Computed values

Al₄NiPtRh₂ (R3̄m); PET-OMat-S (machine-learned potential); lowest optical phonon at the zone centre (negative if imaginary) 92.94 cm⁻¹
SrLaAg2As2 (P-3m1), on the lattice of SrLaAg2Sb2; DFT (PBEsol) (remark: without LO-TO splitting); top optical phonon 137 cm⁻¹
H₅I₂N (Imm2); PET-MAD-S 1.6+D3(BJ) (machine-learned potential) (remark: without LO-TO splitting); top optical phonon 3159 cm⁻¹
P₂Rb₄Zn (R3̄m); r2SCAN meta-GGA; hole mass (harmonic mean over directions) 2.034 m_e
Pb4SbBiO (I4mm); LAK; density of states within about 0.2 eV of the Fermi level 0.151 states/eV per atom
InSrZn₂ (F4̄3m), keeping the SrMg₂In lattice; DFT (PBEsol); lowest optical phonon at the zone centre (negative if imaginary) 30.09 cm⁻¹
FePdPtTa (I4̄m2); mBEEF; density of states within about 0.2 eV of the Fermi level 0.562 states/eV per atom; mean Fermi velocity 3.430 10⁵ m/s; spin polarisation near the Fermi level -46.47 %; largest spin moment on one atom 2.405 μB
PtSrTi (P4/nmm); HSE06 hybrid DFT (remark: without LO-TO splitting); top optical phonon 277 cm⁻¹
eta-Hf₃N₂ (R3̄m); r2SCAN meta-GGA; volume 13.9 Å³ per atom
TiSe2Br2 (C2/m); vdW-DF-C09; volume 23.9 Å³ per atom
BaCuP (P6̄m2); vdW-DF2; volume 25.6 Å³ per atom
As₅Ga₃In₃N (Pmm2); r2SCAN+SOC; density of states within about 0.4 eV of the Fermi level 0.044 states/eV per atom
AlRh₄TiZn₂ (P4/mmm); PBEsol+DMFT; largest lasting moment of a d shell in the paramagnet 0.052 μB; largest instantaneous moment of a d shell 1.528 μB; mass enhancement of the quasiparticles 1.109
Ni₂PtTi (P4/mmm); DFT (PBEsol); density of states within about 0.2 eV of the Fermi level 0.310 states/eV per atom; mean Fermi velocity 2.466 10⁵ m/s; shear modulus (Hill average) 120.8 GPa; Young's modulus (Hill average) 309.0 GPa; elastic constant C11 358.1 GPa; elastic constant C12 175.9 GPa
LiNbO3-type GeO₃Zn (R3c); HSE06 hybrid DFT; energy of formation -1.57 eV per atom
Ca₂Sb₂Sn (Immm); DFT (PBEsol); energy of formation -0.73 eV per atom
GaO (Imm2), +0.5% [010] uniaxial strain; GFN1-xTB (tight binding); energy relative to the unstrained cell 0.115 meV/atom; uniaxial stress, positive in tension 0.447 GPa
SnWSSe3 (P3m1); HSE06 hybrid DFT (remark: doubtful: it includes the strain energy of another functional's geometry); energy of formation -0.27 eV per atom
MgO₃Pd₂ (Immm); DFT (PBEsol); energy of formation -0.91 eV per atom
Cd₅S₄Se₂Zn (Cm); r2SCAN meta-GGA; mean electron mass 0.14 electron masses
Mg3HgTe4 (P-43m); DD-RSH-CAM; calculated band gap 2.31 eV
Na₅PS (P4/mmm); r2SCAN meta-GGA; volume 21.7 Å³ per atom
ordered MgPb₂Se₂.₅Te₀.₅ (P3m1); vdW-DF; mean electron mass 0.56 electron masses
ILi (P6₃mc); HSE06 hybrid DFT; density 3.384 g/cm³; mean distance to the nearest neighbour 2.772 Å; lattice constant a 4.540 Å; lattice constant c 7.357 Å; mean distance from the I site to its 4 nearest neighbours 2.773 Å [experiment: ILi (Fm-3m): density 4.06 g/cm³ (298 K); ILi (P63mc): a = 4.514, c = 7.311 Å (film, X-ray diffraction)]
chalcopyrite CuGaTe₂ (I4̄2d); PBEsol+D3; calculated band gap 0.25 eV [experiment: band gap 1.2 eV]
HfSnZr (I4mm); WC; calculated band gap 0.00 eV
double perovskite F₆InK₂Li; HSE06 hybrid DFT; calculated smallest direct gap 7.827 eV
CdHgMgTe₃ (Imm2); PET-MAD-S 1.6 (machine-learned potential); volume 34.8 Å³ per atom
AlLa₂Y (I4̄m2); mBEEF; volume 29.3 Å³ per atom
BeZn4Se2Te3 (Cm), at 1 GPa; DD-r2SCANH; calculated smallest direct gap 2.556 eV
CaSiGeO5 (C2/c); DFT (PBEsol); mean electronic relative permittivity 3.545; long-wavelength refractive index (mean over directions) 1.883
As₃Sc₄Se (Pm3̄m); optB88-vdW; density of states within about 0.2 eV of the Fermi level 0.243 states/eV per atom